DFT results

1. delafossite silver indium oxide in R$\bar{3}$m, No. 166, magnesium-for-indium substitution, 14.3% Mg: DFT-LDA theoretical widest gap near the Fermi level 0.688 eV, theoretical gap between filled and empty levels 0.000 eV [experiment: undoped AgInO2 (R-3m): optical gap 1.9 eV (optical onset)]
2. aluminium nitride: TPSS theoretical widest gap near the Fermi level 4.269 eV, theoretical gap between filled and empty levels 4.269 eV [experiment: band gap 6.02 eV (wurtzite, 298 K)]